Q: What does DFT-r2SCAN give for HgCu$_{2}$SiTeS$_{3}$ (Cm)?
A: The ⟨ε$_{∞}$⟩ is 9.55.

Q: What does DFT-r2SCAN give for skutterudite iridium triantimonide?
A: The ⟨ε$_{∞}$⟩ is 19.53.

Task: estimate the DFT-r2SCAN result for alpha-germanium monoselenide (Pnma).
Answer: ⟨ε$_{∞}$⟩ 12.70, mean static relative permittivity ε$_{s}$ 19.0, average polar optical phonon energy ħω_po 26 meV and mean phonon frequency 17 meV

Task: estimate the DFT-r2SCAN result for PZT 75/25 (I4mm).
Answer: ⟨ε$_{∞}$⟩ 5.67

Q: What does DFT-r2SCAN give for GeO (Pca21)?
A: The ⟨ε$_{∞}$⟩ is 5.10, the mean static relative permittivity ε$_{s}$ is 10.0, the average polar optical phonon energy ħω_po is 68 meV and the mean phonon frequency is 38 meV.

Q: What does r2SCAN+rVV10 and r2SCAN give for HgZnSe2 (Pmn21)?
A: The ⟨ε$_{∞}$⟩ is 8.72.

Q: What does DFT-r2SCAN give for AlPO4 (P6222)?
A: The ⟨ε$_{∞}$⟩ is 2.20.
Experimentally, AlPO4 (P3221) has an electronic permittivity of 2.32 (in the basal plane, optical value quoted from Weber's handbook).

Task: estimate the r2SCAN+rVV10 and r2SCAN result for GaCdSbSe (R3m).
Answer: ⟨ε$_{∞}$⟩ 10.15

Task: estimate the DFT-r2SCAN result for cubic double perovskite AlSr$_{2}$SbO$_{6}$.
Answer: ⟨ε$_{∞}$⟩ 3.64

Task: estimate the DFT-r2SCAN result for InRh$_{2}$Nb$_{2}$Sb (I-42d).
Answer: ⟨ε$_{∞}$⟩ 22.64

Q: What does r2SCAN+rVV10 and r2SCAN give for AlHg$_{2}$AgSe$_{4}$ (I-42m)?
A: The ⟨ε$_{∞}$⟩ is 8.96.

Task: estimate the DFT-r2SCAN result for Ca$_{3}$Sr$_{5}$Si$_{4}$ (Pm).
Answer: ⟨ε$_{∞}$⟩ 12.27

Task: estimate the DFT-r2SCAN result for RuBi4I2 (I4/m).
Answer: ⟨ε$_{∞}$⟩ 11.40, mean static relative permittivity ε$_{s}$ 19.2, average polar optical phonon energy ħω_po 13 meV and mean phonon frequency 11 meV

Task: estimate the DFT-r2SCAN result for Hf$_{2}$SrBaO$_{6}$ (I-42m).
Answer: ⟨ε$_{∞}$⟩ 4.21

Q: What does DFT-r2SCAN give for tripotassium hydrogen diselenate (C2/c)?
A: The ⟨ε$_{∞}$⟩ is 2.43.

Task: estimate the DFT-r2SCAN result for BYNO (Fm-3m).
Answer: ⟨ε$_{∞}$⟩ 4.43

Task: estimate the DFT-r2SCAN result for Ti$_{3}$Zn$_{2}$O$_{8}$ (P6$_{3}$mc).
Answer: ⟨ε$_{∞}$⟩ 5.25

Q: What does r2SCAN+rVV10 and r2SCAN give for Mo3Te4Se2 (P3m1)?
A: The ⟨ε$_{∞}$⟩ is 14.18.

Q: What does DFT-r2SCAN give for ZnCuLaAs$_{2}$ (P3m1)?
A: The ⟨ε$_{∞}$⟩ is 17.13.

Q: What does DFT-r2SCAN give for SrHfP$_{2}$O$_{8}$ (C2/m)?
A: The ⟨ε$_{∞}$⟩ is 2.83.

Task: estimate the r2SCAN+rVV10 and r2SCAN result for SrAs (P-6m2).
Answer: ⟨ε$_{∞}$⟩ 8.16

Q: What does DFT-r2SCAN give for GaAg$_{2}$BS$_{4}$ (I-4)?
A: The ⟨ε$_{∞}$⟩ is 6.70, the mean static relative permittivity ε$_{s}$ is 9.4, the average polar optical phonon energy ħω_po is 37 meV and the mean phonon frequency is 31 meV.

Task: estimate the r2SCAN+rVV10 and r2SCAN result for Sn$_{2}$GeF$_{8}$ (C2/m).
Answer: ⟨ε$_{∞}$⟩ 2.74

Task: estimate the r2SCAN+rVV10 and r2SCAN result for ZnCaBaSb$_{2}$ (Cmc2$_{1}$).
Answer: ⟨ε$_{∞}$⟩ 11.10

Task: estimate the DFT-r2SCAN result for RbTl(SO4)2 (R32).
Answer: ⟨ε$_{∞}$⟩ 2.89

Task: estimate the DFT-r2SCAN result for AuNbP$_{2}$O$_{8}$ (C2/m).
Answer: ⟨ε$_{∞}$⟩ 3.34

Q: What does r2SCAN+rVV10 and r2SCAN give for BaAgAs (P-6m2)?
A: The ⟨ε$_{∞}$⟩ is 12.65.

Task: estimate the DFT-r2SCAN result for cadmium diarsenide (I4$_{1}$22).
Answer: ⟨ε$_{∞}$⟩ 12.50, mean static relative permittivity ε$_{s}$ 17.7, average polar optical phonon energy ħω_po 14 meV and mean phonon frequency 18 meV
In experiments on it, the electronic permittivity is 10 (high-frequency reflectivity) and the static permittivity is 17 (in the basal plane, 295 K, far-infrared reflectivity).

Q: What does DFT-r2SCAN give for Al$_{2}$Ba$_{2}$O$_{5}$ (Imma)?
A: The ⟨ε$_{∞}$⟩ is 3.71.

Q: What does r2SCAN+rVV10 and r2SCAN give for In$_{2}$Cu$_{2}$Te$_{3}$S (C2)?
A: The ⟨ε$_{∞}$⟩ is 11.34.

Q: What does DFT-r2SCAN give for SnBa$_{3}$O$_{5}$ (I4/mcm)?
A: The ⟨ε$_{∞}$⟩ is 3.86.

Task: estimate the DFT-r2SCAN result for Cu2BeSnSe4 (I-4).
Answer: ⟨ε$_{∞}$⟩ 11.04